r2SCAN predicts that rhombohedral Hg4SrAs2 [R-3m] (ε_[11-20] = -1.6%, uniaxial) has an average Poisson strain of 0.719 %. TASK predicts that trigonal HfSn2SSe5 [P3m1] (ε_[1-100] = +0.75%, uniaxial) has a calculated minimum direct band gap of 1.780 eV. OFR2 gives Rb2PdS2 [Cmc21] an average electron effective mass of 0.82 m_e. optPBE-vdW predicts that orthorhombic Ru3Ga2B2 [Cmmm] (ε_[001] = +1.2%, uniaxial) has a density of states N(E) averaged over approximately EF ± 0.2 eV of 0.504 states/eV per atom. HSE06 predicts that monoclinic ordered Ti2GaSn2.5Ge0.5 [Cm] has a calculated band gap of 0.00 eV. r2SCAN gives ZrTi2VC4 [C2/m] (-3.6% biaxial strain in the (001) plane, other dimensions held) an elastic strain energy of 61.33 meV/atom and an avg. in-plane stress (+ = tension) of -27.84 GPa. BEEF-vdW predicts that rhombohedral Pt2Sn5 [R-3m] has a density of states N(E) averaged over approximately EF ± 0.2 eV of 0.400 states/eV per atom. As measured, unstrained NpNi2 (cubic Laves phase (MgCu2 type), Fd-3m) has a saturation moment per atom of 0.333 μB (magnetization). PBEsol predicts that NpNi2 [R-3m] (+1% uniaxial strain along [0001]) has a magnetic moment per atom of 0.00 μ_B/atom. MACE-MPA-0+D3(BJ) (machine-learned potential) gives orthorhombic CH3SiNO [Pnma] (under 4 GPa) a min. optical phonon freq. at Γ (imag. as negative) of 71.97 cm-1. MACE-MPA-0 (machine-learned potential) predicts that rhombohedral Rh3Co2 [R-3m] has a min. optical phonon freq. at Γ (imag. as negative) of 81.00 cm-1. rVV10 gives C5H12Cl2N4OZn [P-1] (at 3 GPa) (remark: doubtful: two programs disagree under rVV10) a hole effective mass mh* harmonically averaged over directions of 3.910 m_e. OFR2 gives orthorhombic ordered Sr0.5Ca1.5IrAgN [Fmmm] (remark: doubtful: it includes the strain energy of another functional's geometry) a formation energy of -0.59 eV per atom. BEEF-vdW gives tetragonal Rh3Ni3Ag2Al8 [P4/mmm] (in the Rh3Ni3Cu2Al8 lattice) a density of states N(E) averaged over approximately EF ± 0.4 eV of 0.406 states/eV per atom. WC predicts that rhombohedral ordered Ga0.625Al0.375As [R3m] (R3m atomic arrangement with 38% mixed pairs) has a calculated band gap of 0.74 eV. r2SCAN+D3(BJ) predicts that trigonal ordered Ga0.625Al0.375Te0.125Se0.875 [P3m1] (under 3 GPa) has a calculated minimum direct band gap of 1.169 eV. MS2 predicts that NaAu3TiTe4 [P-43m] has an atomic volume of 29.4 Å^3/atom. As measured, Ta2Ni (I4/mcm) has a volume of 15.69 Å³/atom (diffraction). EAM (force field) gives CuAl2-type Ta2Ni an atomic volume of 15.4 Å^3/atom. MS-PBEl gives trigonal Ba3SrNb2O9 [P-3m1] (ε_[11-20] = -1.2%, uniaxial) a calculated minimum direct band gap of 3.377 eV. PET-OMat-S (machine-learned potential) predicts that cubic Nb7Ni [Im-3m] (in the V7Ni lattice) has a polycrystalline longitudinal sound velocity of 7.872 km s⁻¹, a S-wave velocity of the polycrystalline material of 3.360 km s⁻¹ and a Debye temperature (elastic) of 480.1 K. r2SCAN+rVV10 predicts that tetragonal Ca2LiGa3Al4 [P-4m2] has a density of states N(E) averaged over approximately EF ± 0.2 eV of 0.208 states/eV per atom. PBEsol+DMFT gives Mn3NbZn8 [P3m1] a max. long-lived d moment (PM state) of 3.596 Bohr magnetons and a largest unscreened (instantaneous) d-shell local moment of 3.698 Bohr magnetons. HSE06 gives trigonal TiMo3Si2C6 [P3m1] (remark: doubtful: the average over energy may be far from the value at the Fermi level itself, and can even change the other way) a density of states N(E) averaged over approximately EF ± 0.4 eV of 0.297 states/eV per atom. PET-MAD-S 1.6 (machine-learned potential) predicts that trigonal Hf6NO [P-3] (+2% biaxial strain parallel to (0001)) has an elastic strain energy of 12.38 meV/atom and an avg. in-plane stress (+ = tension) of 5.611 GPa. HSE06 gives InBiSi2O7 [C2] a calculated minimum direct band gap of 4.802 eV and a median optical transition energy of 11.02 eV.